[PBEsol] Sr4Zr3HfO12 [P4/mmm, #123], under an applied pressure of 2 GPa: electron effective mass = 0.49 mₑ
[r2SCAN+D3(BJ)] ordered Mg0.5Zn0.5O [Cm, #8]: calculated minimum vertical band gap = 2.374 eV [lab value: Mg0.5Zn0.5O (alloy, P63mc): band gap 4.5 eV (film)]
[r2SCAN] In4AlP4Sb [Imm2], at 4 GPa: maximum distance from Sb to its first-shell neighbors = 2.713 Å, volume change = -5.239 %
[PBEsol] anti-Ruddlesden–Popper Ca4As2O: electron effective mass = 0.26 mₑ
[PBEsol] CsMg2Be2As3 [Pmmm, #47]: V/N = 22.6 Å^3/atom
[HSE06] Rh2Al2Si [P-3m1, #164]: formation enthalpy = -0.98 eV per atom
[r2SCAN] MnFe5GeGa [Amm2, #38], +1% strain applied along the [010] axis: density of states within about 0.2 eV of the Fermi energy = 0.581 states/eV per atom, spin polarization near the Fermi level = -30.19 %, largest atomic spin magnetic moment = 2.767 μ_B
[r2SCAN] CoNiAlSi2 [P2_1/m, #11]: V/N = 12.3 Å^3/atom
[LDA] ordered Hf0.75Zr0.25Fe [I4/mmm, #139], ordered, space group I4/mmm, 50% unlike pairs (remark: doubtful: it includes the strain energy of another functional's geometry): ΔE vs. P4/mmm order = 1.467 meV atom⁻¹
[r2SCAN+rVV10] C20H16Br2 [P-1, #2], (001) in-plane biaxial strain of +1.5%, no out-of-plane cell relaxation: calculated minimum vertical band gap = 3.393 eV
[PBEsol] Ba2CuNi3P8 [P-4m2, #115], -1.2% strain applied along the [110] axis: V/N = 17.4 Å^3/atom
[MACE-MPA-0 (machine-learned potential)] Mn4Rh4Ir3RuSi4 [P-43m, #215]: polycrystalline shear modulus in the Voigt-Reuss-Hill approximation = 62.76 GPa, E_Hill = 172.6 GPa, elastic stiffness coefficient c11 = 274.6 GPa, elastic stiffness coefficient c12 = 208.7 GPa, elastic stiffness coefficient c44 = 96.41 GPa, Hill-averaged Poisson ratio = 0.375
[HSE06+D3] CTe2 [Pbcn, #60], under an applied pressure of 1 GPa: maximum distance from C to its first-shell neighbors = 1.895 Å, volume change = -16.14 %
[r2SCANh] stannite-type CuMn2InSe4: net magnetization = 0.00 Bohr magnetons per atom
[BEEF-vdW] Fe3Pd4 [C2/m]: V/N = 14.4 Å^3/atom
[WC] BaBiN3 [Pm-3m, #221], using the BaBiO3 cell parameters: density of states within about 0.2 eV of the Fermi energy = 1.126 states/eV per atom